Q: What does PW91 give for a neutral Ni-on-Co antisite in CoNi2S4 (I41/amd) (28-atom cell)?
A: The DOS within ~0.4 eV of E_F is 0.566 states/eV per atom.

Q: What does WC give for a sheet of V2Cl2FBr3 (remark: doubtful: the cell and its end members may not have kept one structure)?
A: The ΔE_mix vs. isostructural 2D V2Cl3Br3 and 2D V2F3Br3 is -10.03 meV/atom.

Task: estimate the DFT-LDA result for ordered inverse spinel Mg2TiO4.
Answer: a 5.920 Å and lattice parameter c 8.303 Å
Experimentally, it has a = 5.975, c = 8.414 Å (powder diffraction).

Q: What does r2SCAN meta-GGA give for a neutral Se vacancy (site 3 of 3) in WMoSSe3 (P3m1) (24-atom cell, from the pure elements) (remark: doubtful: it includes the strain energy of another functional's geometry)?
A: The formation energy E_f is 3.14 eV.

Task: estimate the PBE+D3 result for a neutral C-on-Si antisite (site 3 of 5) in SnSi5C6 (No. 156) (48-atom supercell, referenced to the pure elements) (remark: doubtful: it includes the strain energy of another functional's geometry).
Answer: formation energy E_f 4.44 eV

Q: What does SCAN give for the Al2GaAs3(010) surface (No. 44) (t_film = 18.3 Å)?
A: The E_vac − E_CBM is 4.14 eV.

Q: What does GGA-PBE give for Hf4C3N (No. 166)?
A: The DOS within ~0.4 eV of E_F is 0.146 states/eV per atom.

Q: What does PBE0@PBE give for the (001) surface of keatite (SiO2) (P43212) (9.1 Å film)?
A: The calculated direct gap E_g,dir is 5.879 eV.
In the lab, bulk SiO2 (P42/mnm) shows an optical gap of 8.75 eV (single crystal, 290 K, optical absorption threshold).